First-principles data

Q: What does GW (G₀W₀@PBE) give for tetragonal BaO3Ti [P4mm] (uniaxial strain ∥ [100]: -1%)?
A: The theoretical band-gap energy is 3.3 eV.
In the lab, unstrained BaO3Ti (P4mm) shows a band gap of 3.2 eV.

Task: estimate the DFT (PBEsol) result for alpha-B2Mo [P6/mmm] ([0001], [11-20] shear strain component = +0.75%) (remark: doubtful: differences from other cells or methods may come from unequal k-meshes, smearings or other settings; without LO-TO splitting).
Answer: maximum zone-center phonon frequency (no LO-TO splitting) 850 1/cm

Q: What does optB88-vdW give for Ba3OPb [Pm-3m] (constrained to the Sr3PbO lattice)?
A: The Poisson's ratio νH in the Hill approximation is 0.292, the aggregate compressional wave velocity VP is 4.283 km s⁻¹, the S-wave velocity of the polycrystalline material is 2.322 km s⁻¹ and the Debye characteristic temperature from elastic data is 255.6 K.

Q: What does revPBE give for AsFe4InTi2 [R-3m] (remark: doubtful: it includes the strain energy of another functional's geometry)?
A: The E_f is -0.2 eV per atom.

Task: estimate the r2SCAN+D3(BJ) result for B7InP8 [Pmm2] (3 GPa).
Answer: density of states N(E) averaged over approximately EF ± 0.4 eV 0.079 states/eV per atom

Task: estimate the MACE-MPA-0 (machine-learned potential) result for Fe3NiPdPt [P3m1].
Answer: c44 37.23 GPa, Poisson's ratio νH in the Hill approximation 0.378, aggregate compressional wave velocity VP 4.809 km s⁻¹, S-wave velocity of the polycrystalline material 2.129 km s⁻¹ and Debye characteristic temperature from elastic data 301.8 K

Task: estimate the DFT (PBEsol) result for BiO4Sb [Cmmm] (constrained to the BiVO4 lattice).
Answer: conduction-band effective mass 0.59 m_e

Task: estimate the DFT (PBE) result for a 2D form of MoSe2 (uniaxially strained in-plane by +2.4%, normal to a shortest lattice vector) (remark: without LO-TO splitting).
Answer: maximum zone-center phonon frequency (no LO-TO splitting) 340 1/cm

Task: estimate the r2SCAN+rVV10 result for MoReS4 [P-3m1] (0.5 GPa).
Answer: density of states N(E) averaged over approximately EF ± 0.4 eV 0.426 states/eV per atom

Q: What does PET-MAD-S 1.6 (machine-learned potential) give for Cd5S2SeTe2 [R3m] (uniaxial strain ∥ [0001]: -2.25%)?
A: The minimum optical phonon frequency ω_min at the Γ point (imaginary modes negative) is 14.88 1/cm.

Task: estimate the DFT (PBEsol) result for eskolaite (Cr2O3) (remark: not the ground state).
Answer: density ρ 5.258 g/cm3, nearest-neighbor distance averaged over all atoms 1.958 Å, a-axis length 4.977 Å, lattice parameter c 13.43 Å and average distance from the Cr site to its 6 nearest neighbors 1.987 Å
As measured, it has a density of 5.2 g/cm³ (theoretical full density) and a = 4.957, c = 13.592 Å (diffraction).

Task: estimate the DFT (PBE) result for Zr6CN3 [R3] (+1.5% uniaxial strain along [0001]).
Answer: ⟨ε⊥⟩ -0.364 %